{"compound": "Se2S", "space_group": "P21, monoclinic", "system": "biaxially strained by -1.2% in the (001) plane", "method": "DD-PBE0", "calculated band gap [eV]": 2.5}
{"compound": "Au5GaP", "space_group": "P4/mmm", "method": "hybrid DFT (HSE06)", "calculated band gap [eV]": 0.0}
{"compound": "Ba4SnGeBi4", "space_group": "Cm", "method": "hybrid DFT (HSE06)", "calculated band gap [eV]": 0.0}
{"compound": "SrHSeBr", "space_group": "Cmc21, orthorhombic", "system": "in the unit cell of BaHSeBr", "method": "r²SCANh", "calculated band gap [eV]": 4.1}
{"compound": "ZnScAlSeTe3", "space_group": "P1", "method": "DFT-PBEsol", "calculated band gap [eV]": 0.7}
{"compound": "Ce2HfN2S2", "space_group": "I4/mmm", "method": "hybrid DFT (HSE06)", "remark": "doubtful", "calculated band gap [eV]": 1.1}
{"compound": "Mg2Ta2O7", "space_group": "C2/m", "method": "DFT-PBEsol", "calculated band gap [eV]": 3.8}
{"compound": "C18H10Cl2O2S2", "space_group": "P-1", "system": "at 0.5 GPa", "method": "HSE06+D3", "calculated band gap [eV]": 2.0, "observed": "C18H10Cl2O2S2 (P-1) at ambient pressure: optical gap = 2.08 eV (295 K, optical spectroscopy)"}
{"compound": "Hg2ZnMgTe4", "space_group": "I-42m, tetragonal", "system": "biaxially strained by +3% in the (001) plane", "method": "TASK", "calculated band gap [eV]": 1.2}
{"compound": "Al2Ir3Ta", "space_group": "P4/mmm, tetragonal", "method": "hybrid DFT (HSE06)", "calculated band gap [eV]": 0.0}
{"compound": "MgCdScN", "space_group": "Pm", "system": "Pm order with 33% unlike pairs", "method": "HISS", "calculated band gap [eV]": 0.2}
{"compound": "PdNi2AgIn2", "space_group": "Cmmm", "method": "DFT-PBEsol", "calculated band gap [eV]": 0.0}
{"compound": "FeNi5", "space_group": "Cmmm", "system": "+3% uniaxial strain along [001]", "method": "DFT-PBEsol", "calculated band gap [eV]": 0.0}
{"compound": "Mn2Al3Ga3", "space_group": "C222", "method": "DFT (r2SCAN)", "calculated band gap [eV]": 0.0}
{"compound": "C14H4S12", "space_group": "P-1, triclinic", "system": "uniaxial strain ε = +3% along [010]", "method": "HSE06+D3", "remark": "doubtful: the cells may differ in a second way, such as a distortion that only some of them made, so their differences needn't come from the stated change", "calculated band gap [eV]": 2.1}
{"compound": "SnPb3MgTe5", "space_group": "R3m, rhombohedral", "system": "R3m atomic arrangement with 7% mixed pairs", "method": "hybrid DFT (HSE06)", "calculated band gap [eV]": 0.8}